Task: estimate the r2SCAN result for PtP3 [Im-3].
Answer: net magnetization 0.00 μ_B/atom

Task: estimate the r2SCAN result for monoclinic TiNb2Mo3Ga2 [C2, No. 5].
Answer: atomic volume 15.9 Å³/atom

Q: What does r²SCAN+U give for MgTiTeO6 [P312]?
A: The theoretical VBM–CBM gap is 2.34 eV.

Q: What does r2SCAN give for cubic MgNi [Pm-3m, No. 221]?
A: The enthalpy of formation is -0.09 eV/atom.

Q: What does HSE06 give for tetragonal ordered BeSe0.5S0.5 [I-42d, No. 122]?
A: The theoretical direct band gap is 3.67 eV, the calculated density is 3.43 g/cc and the ΔE vs. competing phases is 10 meV/atom.

Q: What does r²SCAN+U give for FeMoO3 [C2/m]?
A: The enthalpy of formation is -1.80 eV/atom.

Q: What does r2SCAN give for rhombohedral Pb3Sb4O9 [R3, No. 146]?
A: The incompressibility is 11 GPa.

Q: What does r²SCAN, at 300 K with vibrations give for tetragonal Sc2IrO6 [P42/mnm, No. 136]?
A: The V(300 K) from r2SCAN with phonon contributions is 11.77 Å³/atom.

Q: What does r2SCAN give for Sc5MoTcC7 [Amm2]?
A: The shear modulus G is 85 GPa and the Young's modulus of elasticity is 218 GPa.

Task: estimate the DD-r²SCANH with spin-orbit coupling result for orthorhombic La3BiO7 [Cmcm, No. 63].
Answer: Eg^dir − Eg (DD-r2SCANH) 0.25 eV

Task: estimate the r2SCAN result for NdHf3F15 [R3m].
Answer: enthalpy of formation -4.17 eV/atom

Q: What does r²SCAN+U give for tetragonal iron(III) arsenate [I41md, No. 109]?
A: The enthalpy of formation is -1.48 eV/atom.
In the lab, FeAsO4 (P21/c) shows a formation enthalpy of -899 kJ/mol (298.15 K, calorimetry).

Q: What does r2SCAN give for trigonal AgAsTeO6 [P-31c, No. 163]?
A: The lattice contribution to the thermal conductivity along a at 300 K (Boltzmann transport, r2SCAN functional) is 5.81 W/m·K, the lattice thermal conductivity along the b axis at 300 K (BTE, r2SCAN) is 5.81 W/m·K, the c-axis lattice thermal conductivity at 300 K from the Boltzmann transport equation with r2SCAN is 0.99 W/m·K, the phonon mean-free-path at a normalised accumulated thermal conductivity of 0.5 at 300 K (Peierls–Boltzmann equation, r²SCAN) is 8.1 nm, the direction-averaged phonon thermal conductivity of the isotopically pure crystal at 300 K from the Boltzmann transport equation with r2SCAN is 4.25 W/m·K and the four-phonon contribution to the total scattering rate of heat-carrying phonons at 300 K (BTE, r2SCAN) is 14.9 %.

Task: estimate the r2SCAN result for famatinite-type In0.25Ga0.75N (temperature: 300).
Answer: lattice contribution to the thermal conductivity at 300 K, maximized over direction (Boltzmann equation, r2SCAN functional) 85.30 W/m·K, direction-averaged phonon thermal conductivity of the isotopically pure crystal at 300 K from the Boltzmann transport equation with r2SCAN 94.18 W/m·K, four-phonon contribution to the total scattering rate of heat-carrying phonons at 300 K (BTE, r2SCAN) 4.5 %, phonon mean-free-path at a normalised accumulated thermal conductivity of 0.5 at 300 K (Peierls–Boltzmann equation, r²SCAN) 250.0 nm, lattice contribution to the thermal conductivity along a at 300 K (Boltzmann transport, r2SCAN functional) 85.30 W/m·K and lattice thermal conductivity along the b axis at 300 K (BTE, r2SCAN) 85.30 W/m·K
When In0.25Ga0.75N (alloy, P63mc) is measured, the thermal conductivity is 2.8 W/(m K) (film, 608 nm, 295 K, time-domain thermoreflectance).

Task: estimate the AMSET without the carriers' screening of phonons (r²SCAN's bands fitted to HSE06's, with spin-orbit coupling) result for full-Heusler Fe2TiGe [Fm-3m, No. 225] (temperature: 300, bands: hse06, carriers: electrons, doping: 19).
Answer: fraction of electron scattering due to polar phonons in the pure crystal at 300 K 71 %, polar optical phonon scattering rate of electrons in the pure crystal at 300 K 23.1 per ps and thermoelectric power from AMSET for 10¹⁹ electrons/cm³ at 300 K -581 μV/K

Task: estimate the PBEsol result for rhombohedral LiCo3Ni4Si14 [R3, No. 146].
Answer: electrical resistivity due to phonon scattering at 300 K along the least resistive direction 8.04 μΩ cm, resistivity anisotropy ρ_max/ρ_min 1.07, electron-phonon resistivity at 77 K in the Ziman approximation 0.73 μΩ cm, temperature coefficient of resistivity (TCR) due to electron-phonon scattering at 300 K 0.420 % per K, electron mean free time in the Drude model at 300 K 29.7 fs and unscreened plasma energy ħω_p calculated with the PBEsol functional 4.48 eV

Q: What does r2SCAN give for Sr2LaO3 [Immm]?
A: The energy width ΔE of the transparent range above the lowest plasmon resonance is 2.94 eV, the spectral width of the hyperbolic region is 0.00 eV, the C*ab is 41, the lightness L* is 40, the colour coordinate a* is 30 and the CIE b* is 28.

Task: estimate the r2SCAN result for the (100) surface of Mn2GeN3 [Cmc21].
Answer: γ_surf 1.66 J/m²

Task: estimate the GW (G0W0@r²SCAN) result for orthorhombic Sr3AgHBrF3 [Imm2, No. 44] (start: r²SCAN).
Answer: theoretical VBM–CBM gap 2.49 eV

Q: What does r2SCAN give for RuBe3 [I4/mmm]?
A: The atomic volume is 9.3 Å³/atom.

Q: What does r2SCAN give for tetragonal Y4ZrRuRhN [I4mm, No. 107]?
A: The incompressibility is 103 GPa.

Task: estimate the r²SCAN with independent particles and r²SCANh's gap result for monoclinic Ca7(CN2)3F8 [C2/m, No. 12] (gap: own, wavelength: 589, thickness: 500).
Answer: variation of the optical absorption onset with polarisation 0.21 eV, optical absorption coefficient α at 589 nm 0.00 per μm, maximum theoretical power conversion efficiency (PCE) of a solar absorber layer 500 nm thick 0.0 %, ε∞ (IPA) 2.78 and Abbe number (νd) 39.6

Task: estimate the r2SCAN result for cubic SiC4 [Pn-3m, No. 224].
Answer: incompressibility 108 GPa

Task: estimate the r²SCAN+rVV10 result for orthorhombic LiInSb4 [F222, No. 22].
Answer: atomic volume 31.0 Å³/atom